ZnMgO₂ (R3̄m, #166), uniaxial strain ε = +3% along [112̄0] by PBEsol -> atomic volume 9.7 Å3/atom
Co₂CaO₄ (Fd3̄m, #227) by PET-OMat-S (machine-learned potential) -> atomic volume 11.0 Å3/atom
AlIn₂As₃ (P3m1, #156) by r²SCAN+D3(BJ) -> atomic volume 26.1 Å3/atom
Y3Sc3FeSb2 (Amm2), +2% uniaxial strain along [010] by PET-OMat-S (machine-learned potential) -> atomic volume 24.7 Å3/atom
MnWCoNi (Fmmm), +0.75% biaxial strain in the (001) plane by r2SCAN -> atomic volume 11.7 Å3/atom
AlSn₂ (I4/mmm, #139), uniaxial strain ε = -1.5% along [110] by PBE -> atomic volume 24.6 Å3/atom
CrFeCo2P2 (P-62m) by PET-OMat-S (machine-learned potential) -> atomic volume 11.1 Å3/atom
Ga₂PAs (P3m1, #156) by r²SCAN+D4 -> atomic volume 21.2 Å3/atom
SiSn (Fm-3m) by SevenNet-0 (machine-learned potential) -> atomic volume 22.6 Å3/atom
half-Heusler BiNiSc by PBEsol -> atomic volume 19.5 Å3/atom
MoP (P-6m2) by CHGNet 0.3.0 (machine-learned potential) -> atomic volume 14.6 Å3/atom; vs lab value: volume = 14.35 Å³/atom (diffraction)
HfPbO₃ (P4mm, #99) by rev-vdW-DF2 -> atomic volume 14.2 Å3/atom; vs lab value: HfPbO3 (Pbam): volume = 14.10 Å³/atom (100 K, diffraction)